{"formula": "CrMoF6", "sg": "P21/c", "xc": "r2SCAN meta-GGA", "magnetic moment [μB/atom]": 0.00}
{"formula": "calcium oxide", "xc": "mTASK", "calculated mTASK lowest direct band gap minus fundamental band gap [eV]": 0.37}
{"formula": "KMg2InCl6", "sg": "Pmn21", "xc": "r2SCAN meta-GGA", "ρ_calc [g/cm^3]": 2.83, "E_compound − E_competing phases [meV/atom]": 17, "E_coh per atom [eV/atom]": 3.39}
{"formula": "NiWN2", "sg": "P63/mmc", "xc": "r2SCAN meta-GGA", "compression modulus [GPa]": 296}
{"formula": "ilmenite-type NiMnO3", "xc": "a Pourbaix diagram (r2SCAN+U, with tabulated energies of ions and oxides)", "maximum fraction of atoms other than O and H dissolved or released as gas at pH 0 between 1.23 and 1.8 V [%]": 100, "volume ratio of oxygen-containing solid products to the parent phase at its least stable potential between 1.23 and 1.8 V at pH 0": 0.0, "largest thermodynamic driving force for aqueous decomposition at pH 0 over the 1.23 to 1.8 V potential window [eV/atom]": 0.30}
{"formula": "ScMgGa", "sg": "F-43m", "xc": "HSE06 with spin-orbit coupling", "calculated Eg [eV]": 0.24}
{"formula": "Li2MgO2", "sg": "Fdd2", "xc": "r2SCANh", "calculated direct gap Eg^dir [eV]": 5.63, "ρ_calc [g/cm^3]": 2.38, "E_compound − E_competing phases [meV/atom]": 118}
{"formula": "chromium(III) selenide", "sg": "R-3c", "xc": "HSE06 hybrid DFT", "calculated Eg [eV]": 0.48}